Ir9In5B4 in P-62m by r²SCAN => cell volume per atom 16 Å^3/atom
NbTa7 in #139 by r²SCAN => cell volume per atom 18 Å^3/atom
Zn2AgMg5 in #140 by r²SCAN => cell volume per atom 19 Å^3/atom
AuAgMg2As2 in #6 by r²SCAN => cell volume per atom 20 Å^3/atom
RuUB4 in #65 by r²SCAN => cell volume per atom 10 Å^3/atom
AuMgCa2 in #123 by r²SCAN => cell volume per atom 27 Å^3/atom
Sc2ON in #166 by r²SCAN => cell volume per atom 11 Å^3/atom
PaLi3Br8 in #166 by r²SCAN+rVV10 => cell volume per atom 28 Å^3/atom
C19H17NS2 in P-1 by r²SCAN+rVV10 => cell volume per atom 10 Å^3/atom
RuV8 in #139 by r²SCAN => cell volume per atom 13 Å^3/atom
AlGa4In in #12 by r²SCAN => cell volume per atom 21 Å^3/atom
PdCs4P2S8 in #2 by r²SCAN+rVV10 => cell volume per atom 30 Å^3/atom
Cu3B7O13I in F-43c by r²SCAN => cell volume per atom 9 Å^3/atom; vs experiment: volume = 9.05 Å³/atom (diffraction)
YbEu2SbO6 in #14 by r²SCAN => cell volume per atom 14 Å^3/atom
Zn4PtPd15 in #123 by r²SCAN => cell volume per atom 15 Å^3/atom
CuRh2Nb in #123 by r²SCAN => cell volume per atom 14 Å^3/atom
IrNaK2O6 in #225 by r²SCAN => cell volume per atom 14 Å^3/atom
SnGaLa4O in #63 by r²SCAN => cell volume per atom 29 Å^3/atom
NaTlCaBr6 in P-31c by r²SCAN+rVV10 => cell volume per atom 31 Å^3/atom
CrZnMg6O8 in #123 by r²SCAN+U => cell volume per atom 10 Å^3/atom
MgTiO3 in P-1 by r²SCAN => cell volume per atom 14 Å^3/atom; vs experiment: MgTiO3 (R-3): volume = 10.26 Å³/atom (diffraction)
C4H12Cu3Mo2N2O10 in #2 by r²SCAN+U+rVV10 => cell volume per atom 9 Å^3/atom; vs experiment: volume = 9.09 Å³/atom (150 K, diffraction)
Pt2Ba6S in #148 by r²SCAN => cell volume per atom 47 Å^3/atom
Tl3O2H in #12 by r²SCAN+rVV10 => cell volume per atom 21 Å^3/atom
Mg2BaP2 in #139 by r²SCAN => cell volume per atom 24 Å^3/atom
Sr2CePtO6 in P21/c by r²SCAN => cell volume per atom 14 Å^3/atom
PdY4S3 in #65 by r²SCAN => cell volume per atom 22 Å^3/atom
double perovskite AgTlCs2Cl6 by r²SCAN+rVV10 => cell volume per atom 29 Å^3/atom
CuCeLiCl6 in #2 by r²SCAN => cell volume per atom 24 Å^3/atom
SnCa4Sb in #123 by r²SCAN => cell volume per atom 35 Å^3/atom
CuK2P3S9 in #14 by r²SCAN+rVV10 => cell volume per atom 25 Å^3/atom
AuNiF in #36 by r²SCAN => cell volume per atom 15 Å^3/atom